Computed values

PBEsol run on S2SeTe2Zn5 [R3m] finished: lowest zone-center optical phonon frequency (negative if imaginary) = 32.99 cm^-1
RPA@r2SCAN run on hafnium mercury selenide (HfHgSe2) [P3m1] finished: enthalpy of formation = -1.07 eV atom⁻¹
PET-OMat-S (machine-learned potential) run on sodium silver lithium antimonide (NaAg3Li2Sb2) [P3m1] finished: maximum zone-centre phonon frequency ω_max of the modelled cell = 333.7 cm^-1
PBEsol run on calcium palladium aluminum silicide (CaPdAlSi2) [I-4m2], +1.2% biaxial strain in the (100) plane finished: lowest zone-center optical phonon frequency (negative if imaginary) = 91.37 cm^-1
r²SCAN run on Au2AgZn intermetallic [P4/mmm], at 9 GPa finished: N(E) within ~0.2 eV of EF = 0.247 states/eV per atom, mean magnitude of the group velocity on the Fermi surface = 11.31 10⁵ m/s
LDA run on HfPdGa intermetallic [P-6m2] finished: volume per atom = 16.0 Å³/atom [expt.: HfPdGa (P-62c): volume 16.99 Å³/atom (293 K, diffraction)]
LDA (VWN) run on P2PbSi [I-42d] finished: calculated Eg = 0.00 eV
PET-OMat-S (machine-learned potential) run on titanium manganese germanide (Ti5Mn3Ge4) [C2/m] finished: θD from elastic constants = 438.8 K
r²SCAN run on F2GaO6ScSe2 [Pm], on the lattice of LuScSe2O6F2 finished: lowest zone-center optical phonon frequency (negative if imaginary) = -97.68 cm^-1, mean electronic dielectric constant ε∞ = 3.289, n∞ (orientational average) = 1.814
GW (G0W0@r2SCAN) run on HfPt4S10 [C2/m] finished: calculated Eg = 1.63 eV
r²SCAN run on LiNi2P2 [I4/mmm], +4.5% biaxial strain in the (001) plane, other dimensions held finished: N(E) within ~0.2 eV of EF = 0.519 states/eV per atom, E_strained − E_unstrained = 40.28 meV/atom, mean in-plane normal stress in the tension-positive convention = 10.15 GPa
HSE06 run on Ca3Ag intermetallic [P-6m2] finished: elastic tensor component C33 = 43.11 GPa, elastic tensor component C44 = 9.52 GPa, Poisson's ratio (Hill) = 0.345, polycrystalline P-wave velocity = 3.377 km s⁻¹, polycrystalline transverse sound velocity = 1.642 km s⁻¹, θD from elastic constants = 164.6 K
MACE-MPA-0 (machine-learned potential) run on potassium zinc antimonide (KZn4Sb3) [P4/mmm] finished: elastic tensor component C44 = 4.39 GPa, Poisson's ratio (Hill) = 0.415, polycrystalline P-wave velocity = 2.495 km s⁻¹, polycrystalline transverse sound velocity = 0.952 km s⁻¹, θD from elastic constants = 106.8 K
LDA run on SeSn2Te2 [C2/m] finished: volume per atom = 28.3 Å³/atom
HISS run on KLaRbS4Y [P2/m] (remark: doubtful) finished: electron effective mass m* = 0.56 m_0
PBEsol run on HfRhPtMg intermetallic [I-4m2] finished: lowest zone-center optical phonon frequency (negative if imaginary) = 125.6 cm^-1, phonon-limited in-plane resistivity ρab at 300 K = 29.47 μΩ cm, phonon-induced electrical resistivity in the c direction at 300 K = 3.881 μΩ cm, electron-phonon interaction constant lambda = 0.172, electronic mean free path at T = 300 K = 16.47 nm
LAK run on L10 FeNi [P4/mmm], +1.5% biaxial strain in the (110) plane finished: net magnetization = 1.82 μB per atom [expt.: unstrained Fe0.5Ni0.5 (alloy, Fm-3m): saturation moment per atom 1.65 μB (magnetisation)]
HSE06 run on Ca4Se5Sn2Te [C2/m] finished: avg. distance from Te to its 6 NNs = 3.112 angstrom, avg. distance from Se to its 6 NNs = 3.019 angstrom
PET-MAD-S 1.6 (machine-learned potential) run on Al2LaPtGa intermetallic [I4mm] finished: bulk modulus B = 79 GPa
PBEsol run on As3GaIn3Sb [Pm] finished: volume per atom = 28.3 Å³/atom
rev-vdW-DF2 run on radium tin chloride (RaSnCl6) [R-3] finished: electron effective mass m* = 0.61 m_0
LDA run on GaP [P42/mnm] finished: enthalpy of formation = -0.32 eV atom⁻¹ [expt.: GaP (sphalerite, F-43m): formation enthalpy -24.8 kcal/mol, or -0.538 eV/atom (298 K, from cell with red phosphorus, emf)]
HSE06 run on hexagonal WO3 [P6/mmm] finished: enthalpy of formation = -2.07 eV atom⁻¹ [expt.: WO3 (P21/c): formation enthalpy -201.45 kcal/mol (298 K, yellow form)]
r2SCAN-L run on zinc carbodiimide [I-4m2] finished: electron effective mass m* = 0.66 m_0